formula & space group & system & experimental value & functional & remark & result \\
\hline
Co3Y & No. 166 & - & volume = 14.79 Å³/atom (diffraction) & DFT-PBEsol & - & mean atomic volume 14 Å^3/atom \\
MgFePdPt & Pmma & Pmma order with 100% unlike pairs & - & DFT-PBEsol & - & magnetic moment 0.9 μB/atom \\
Co2Cu4MnPt & No. 42 & on the lattice of MnCo2Ni4Pt & - & DFT-PBEsol & - & magnetic moment 0.9 μB/atom \\
Ba2LaO6Ta & No. 148 & -1.5% biaxial strain in the (11-20) plane, other dimensions held & - & DFT-r2SCAN & doubtful: the cells may differ in a second way, such as a distortion that only some of them made, so their differences needn't come from the stated change & effective mass of electrons 0.76 m_e \\
S3SeSn2 & No. 12 & - & - & rev-vdW-DF2 & doubtful: it relaxed to a cell whose proportions differ from the given one's by over 8% & energy relative to the Cm ordering -2.825 meV per atom \\
HfO6Sc2Sr & No. 123 & - & - & HSEsol & - & calculated minimum direct band gap 2.987 eV \\
Ni2Si6Ti & No. 164 & -3% biaxial strain in the (0001) plane & - & MACE-MPA-0 (machine-learned potential) & - & E(ε) − E(0) 19.18 meV per atom; half-trace of the in-plane stress tensor (compression negative) -6.963 GPa \\
coesite (silicon(IV) oxide) & - & -2% biaxial strain in the (100) plane & - & DFT-r2SCAN & - & hole effective mass mh* harmonically averaged over directions 3.171 m_e; median photon energy of the optical transitions 14.40 eV; E(ε) − E(0) 7.215 meV per atom; half-trace of the in-plane stress tensor (compression negative) -4.710 GPa \\
Al2MoTi3 & No. 164 & +1.5% uniaxial strain along [0001] & - & PET-OMAD-S (machine-learned potential) & - & mean atomic volume 16 Å^3/atom \\
F6MoPb & No. 149 & +1.5% uniaxial strain along [0001] & - & DFT (LDA) & - & magnetic moment 0.2 μB/atom \\
BaBi2 & No. 11 & - & - & r²SCAN+SOC & - & mean atomic volume 39 Å^3/atom \\
Ag2HfO6S & No. 146 & - & - & TPSS & - & E_form -1.2 eV/atom \\
Al3Co4Cu & No. 99 & - & - & DFT-r2SCAN & - & mean atomic volume 12 Å^3/atom \\
CrMn8Ti6V & No. 139 & - & - & PET-OMat-S (machine-learned potential) & - & E_form -0.3 eV/atom \\
B2CrV & No. 38 & +2.25% biaxial strain in the (001) plane & - & DFT-PBEsol & - & density of states within about 0.2 eV of the Fermi energy 0.590 states/eV per atom; avg. Fermi velocity vF 3.375 10⁵ m/s; E(ε) − E(0) 17.10 meV per atom; half-trace of the in-plane stress tensor (compression negative) 13.92 GPa \\
C5H13Cl3N2Zn & P21 & at 6 GPa & C5H13Cl3N2Zn (P21) at ambient pressure: volume = 11.21 Å³/atom (293 K, diffraction) & rVV10 & - & mean atomic volume 9 Å^3/atom \\